First-principles data

Calculations on hcp Mn in P63/mmc with r2SCAN meta-GGA (remark: without LO-TO splitting) yield a highest-frequency Γ mode without LO–TO splitting of 125 cm^-1.

Calculations on orthorhombic Ca1 Hf2 O6 Sr1 in Cmmm with DFT (PBE) (remark: without LO-TO splitting) yield a highest-frequency Γ mode without LO–TO splitting of 767 cm^-1.

Calculations on trigonal Co4 Fe1 Ni3 in P3m1 with PET-OMat-S (machine-learned potential) (remark: without LO-TO splitting) yield a highest-frequency Γ mode without LO–TO splitting of 287 cm^-1.

Calculations on InGaAlP3 in Imm2 with GFN1-xTB (tight binding) (remark: without LO-TO splitting) yield a highest-frequency Γ mode without LO–TO splitting of 380 cm^-1.

With PET-OMAD-S (machine-learned potential), we obtain for Sn2GePb in Pm (remark: without LO-TO splitting) a highest-frequency Γ mode without LO–TO splitting of 211 cm^-1.

With Tersoff (force field), we obtain for orthorhombic Ge3 Si5 in Cmm2 (external pressure of 2 GPa) (remark: without LO-TO splitting) a highest-frequency Γ mode without LO–TO splitting of 531 cm^-1.

With MACE-MPA-0 (machine-learned potential), we obtain for trigonal Co1 Cu1 Pd1 in P3m1 (remark: without LO-TO splitting) a highest-frequency Γ mode without LO–TO splitting of 237 cm^-1.

With vdW-DF, we obtain for rutile titanium dioxide (+5.4% [110]/[001] shear strain) (remark: without LO-TO splitting) a highest-frequency Γ mode without LO–TO splitting of 764 cm^-1. Experimentally, unstrained TiO2 (rutile, P42/mnm) has a highest zone-centre phonon of 826 cm⁻¹ (Raman).

Calculations on tetragonal Nb1 Ru2 Ti1 in P4/mmm with PET-OMat-S (machine-learned potential) (remark: without LO-TO splitting) yield a highest-frequency Γ mode without LO–TO splitting of 290 cm^-1.

With DFT (PBE), we obtain for orthorhombic Bi1 Na3 O4 in Cmmm ((001)-plane biaxial strain: -2.4%) (remark: doubtful: the result may have an error that comes from the set-up or the analysis; without LO-TO splitting) a highest-frequency Γ mode without LO–TO splitting of 537 cm^-1.

With SevenNet-l3i5 (machine-learned potential), we obtain for cubic Ag1 Ni2 Sn1 in Fm3̄m (remark: without LO-TO splitting) a highest-frequency Γ mode without LO–TO splitting of 185 cm^-1.

Calculations on orthorhombic As3 In4 P1 in Pmm2 ((001) plane strained biaxially by +3.6%, remaining dimensions unchanged) with DFT (PBE) (remark: without LO-TO splitting) yield a highest-frequency Γ mode without LO–TO splitting of 261 cm^-1.

With MACE-MPA-0 (machine-learned potential), we obtain for trigonal Cu3 Ga1 In2 O6 in P3̄m1 (remark: without LO-TO splitting) a highest-frequency Γ mode without LO–TO splitting of 649 cm^-1.

With MACE-MPA-0 (machine-learned potential), we obtain for rhombohedral Lu2 O6 Sc1 Y1 in R32 (remark: without LO-TO splitting) a highest-frequency Γ mode without LO–TO splitting of 621 cm^-1.

Calculations on antifluorite sodium sulfide ((001) plane strained biaxially by +1%, remaining dimensions unchanged) with DFT (PBE) (remark: without LO-TO splitting) yield a highest-frequency Γ mode without LO–TO splitting of 192 cm^-1.

Calculations on cubic potassium antimonide with SCAN (remark: without LO-TO splitting) yield a highest-frequency Γ mode without LO–TO splitting of 124 cm^-1.

With DFT (PBEsol), we obtain for SnSi3C4 in P-43m (+1% uniaxial strain along [111], other dimensions held) (remark: without LO-TO splitting) a highest-frequency Γ mode without LO–TO splitting of 774 cm^-1.

With DFT (PBE), we obtain for cubic Ca1 Mo1 O6 Pb2 in Fm3̄m (remark: without LO-TO splitting) a highest-frequency Γ mode without LO–TO splitting of 806 cm^-1.

With DFT (PBE), we obtain for trigonal O1 Sn1 Ti1 in P3m1 (remark: without LO-TO splitting) a highest-frequency Γ mode without LO–TO splitting of 481 cm^-1.

With DFT (PBEsol), we obtain for tetragonal Au1 Fe6 Pt1 in P4/mmm (remark: without LO-TO splitting) a highest-frequency Γ mode without LO–TO splitting of 277 cm^-1.

With PET-OMat-S (machine-learned potential), we obtain for tetragonal O6 Te1 W1 in P4/mmm (remark: without LO-TO splitting) a highest-frequency Γ mode without LO–TO splitting of 895 cm^-1.

Calculations on monoclinic Cd1 Pb6 Se8 Zn1 in P2/m with PET-OMAD-S (machine-learned potential) (remark: without LO-TO splitting) yield a highest-frequency Γ mode without LO–TO splitting of 151 cm^-1.

Calculations on monoclinic Ge1 Si3 in P2₁/m (external pressure of 1.5 GPa) with DFT (PBE) (remark: without LO-TO splitting) yield a highest-frequency Γ mode without LO–TO splitting of 496 cm^-1. In experiments on Si0.75Ge0.25 (diamond-type random alloy, Fd-3m), the highest zone-centre phonon is 502 cm⁻¹ (film, 300 K, Raman scattering).

With DFT (PBE), we obtain for rock-salt zirconium carbide (remark: without LO-TO splitting) a highest-frequency Γ mode without LO–TO splitting of 425 cm^-1. Measurements on it find a zone-centre TO phonon of 13 THz (zone-centre optical mode, TO and LO not distinguished).